Computed values

1. Ba2CaOsO6 in Fm-3m, +1% biaxial strain in the (111) plane: PBEsol (remark: not the ground state) cell volume per atom 14.6 A^3/atom [measured: unstrained Ba2CaOsO6 (Fm-3m): volume = 14.60 Å³/atom (diffraction)]
2. ZnCdF4 in Cmmm, #65, -2% axial strain in the [100] direction: AM05 cell volume per atom 13.1 A^3/atom
3. Rb4KNaAu2O2 in P4/mmm, -3% biaxial strain in the (001) plane: CHGNet 0.3.0 (machine-learned potential) cell volume per atom 30.5 A^3/atom
4. ZnAu in Fd-3m, #227: PBE cell volume per atom 16.5 A^3/atom [measured: ZnAu (Pm-3m): volume = 16.23 Å³/atom (diffraction)]
5. AlCuAgPt in Pmmm, #47, +0.8% axial strain in the [010] direction: optB88-vdW cell volume per atom 14.8 A^3/atom
6. GaIn3Te4 in I422, #97, -2.4% axial strain in the [001] direction: PBEsol cell volume per atom 29.2 A^3/atom
7. SiGe in R3m, #160: PBEsol cell volume per atom 21.4 A^3/atom
8. Ni3Ru5 in Pmm2, #25: PET-OMat-S (machine-learned potential) cell volume per atom 12.8 A^3/atom
9. baddeleyite (zirconia), under an applied pressure of 7.5 GPa: MACE-MPA-0 (machine-learned potential) cell volume per atom 11.7 A^3/atom [measured: ZrO2 (P21/c) at ambient pressure: volume = 11.72 Å³/atom (diffraction)]
10. Pb2AsNbO6 in Pmm2: SevenNet-0 (machine-learned potential) (remark: doubtful: it relaxed to a cell whose proportions differ from the given one's by over 8%) cell volume per atom 16.2 A^3/atom
11. Al2InGaN4 in P2/m, #10: LDA cell volume per atom 9.6 A^3/atom
12. Na3As in P63/mmc: PBEsol+D4 cell volume per atom 24.4 A^3/atom [measured: volume = 25.17 Å³/atom (diffraction)]